Calculated properties

r²SCAN+U run on B2CeNiO6(10-14) surface [R-3] finished: specific surface energy = 0.8 J/m^2
r2SCAN run on CuFe2Ge2(101) surface [Pnma] finished: specific surface energy = 1.4 J/m^2
r2SCAN run on Dy2Cr2C3 [C2/m] finished: bulk modulus B = 157 GPa
HSE06 run on B4WY [Pbam] finished: theoretical electronic band gap = 0.4 eV
r²SCAN+rVV10 run on half-Heusler BiPtY(110) surface finished: specific surface energy = 1.3 J/m^2
Boltzmann equation in r²SCAN+U run on Gd2Mo3O12 [C2/c] finished: κC/(κP + κC) at room temperature (r2SCAN+U phonon BTE) = 39.71 %, average frequency-normalised phonon broadening at room temperature at the r2SCAN+U level = 4.5 %
r²SCAN+rVV10 run on ErHO2 [P2_1/m] finished: atomic volume = 10 Å³/atom
HSE06 run on CrF4Na2 [P2_1/c] finished: atomic volume = 13 Å³/atom; vs experimental value: volume 12.92 Å³/atom (diffraction)